Calculated properties

Crystal & Symmetry & System & Method & Remark & Result & experiment \\
\hline
Fe₂Hf₃MnSb₆ & P3̄1m, no. 162 & - & PBEsol+SOC & doubtful: it includes the strain energy of another functional's geometry & mixing energy relative to MnHfSb₂ and FeHfSb₂ in the P3̄m1 structure 1.313 meV per atom & - \\
Cr₂La₂O₃S₂ & I4/mmm, no. 139 & - & DFT-HSE06 & not the ground state & average volume per atom 16.7 Å³/atom & - \\
AgGaIn & Ima2, no. 46 & - & PET-OMAD-S (machine-learned potential) & - & heat of formation 0.00 eV/atom & - \\
CuIr₂Rh₂ & Cm, no. 8 & - & DFT-HSE06 & - & average volume per atom 13.4 Å³/atom & - \\
rhombohedral CdO₃Sn & - & uniaxial strain ε = -1.5% along [112̄0] & DD-r2SCANH & - & calculated direct band gap 3.834 eV & unstrained CdO3Sn (ilmenite, R-3): band gap 3.07 eV \\
CaO₄SnSr & Pmc2₁, no. 26 & - & HISS & doubtful & mh* (harmonic average over directions) 2.572 m₀ & - \\
Al₆CuIr & P4/mmm, no. 123 & - & DFT-PBEsol & - & average volume per atom 14.4 Å³/atom & - \\
ordered ZrS₀.₅Se₀.₅Te & P3m1, no. 156 & uniaxial strain ε = +1.6% along [112̄0] & r2SCAN+D3(BJ) & - & average transverse strain -0.483 % & - \\
antifluorite Mg₂Si & - & - & DFT-r2SCAN & - & calculated direct band gap 2.482 eV & smallest direct gap 2.17 eV \\
TlZnRhI6 & P312 & on the lattice of TlCdRhI6 & DFT-PBEsol & - & calculated VBM–CBM gap 0.97 eV & - \\
Ca2VO4 & I4/mmm & - & DFT-PBEsol & - & lowest ω_opt(Γ) (< 0 if imaginary) 126.6 cm⁻¹ & - \\
LaO₄V & I4₁/a, no. 88 & initial structure: I41/a & vdW-DF2 & - & average volume per atom 14.5 Å³/atom & LaO4V (P21/c): volume 13.90 Å³/atom (293 K, diffraction) \\